Simulation summary

- Hg2SnSe4 (I-42m): r2SCAN+rVV10 formation enthalpy -0.31 eV atom⁻¹
- CsMgO4V (F-43m): HSE theoretical band-gap energy 5.39 eV
- As3CoMn3Ni2 (Imm2): r²SCAN theoretical density 7.19 g/cm³, ΔE vs. competing phases 31 meV/atom, cohesion energy 3.95 eV atom⁻¹, N(EF) 0.36 per eV per atom
- CrInO3 (R3c): HSE band gap narrowing due to parallel spin alignment (HSE06) 0.14 eV, HSE06 band gap in the ferromagnetic state 3.27 eV
- BeF6Pd (P-1): r2SCAN+rVV10 net magnetic moment μ 0.00 μB per atom
- Ce2RuZn4 (P4/nmm): GGA-PBE net magnetic moment μ 0.00 μB per atom
- Ca3Bi2I6 (R-3m): HSE theoretical Eg (direct) 1.13 eV
- INbO2 (Ama2): r2SCAN+rVV10 formation enthalpy -2.23 eV atom⁻¹
- half-Heusler GePdZr: r²SCAN formation enthalpy -0.85 eV atom⁻¹
- InAlAs2 (R3m): HSE theoretical Eg (direct) 1.32 eV
- BrMoS (F-43m): HSE theoretical Eg (direct) 1.81 eV
- BrO3Re (Cm): r2SCAN+rVV10 formation enthalpy -1.29 eV atom⁻¹
- Mo2O8RbV (P-3m1): r2SCAN+U max. atomic moment 1.47 μ_B, Js 0.00 T, magnetic energy difference ΔE = E_other − EFM (lowest-energy other order) -2 meV per magnetic atom
- BaKSn4 (P-3m1): r²SCAN atomic volume 36.4 Å³ per atom
- black dioptase (CuSiO3) (R-3): r²SCAN atomic volume 15.6 Å³ per atom [experimental value: volume = 15.50 Å³/atom (diffraction)]
- AlFeO8P2 (P1): r2SCAN+U atomic volume 13.9 Å³ per atom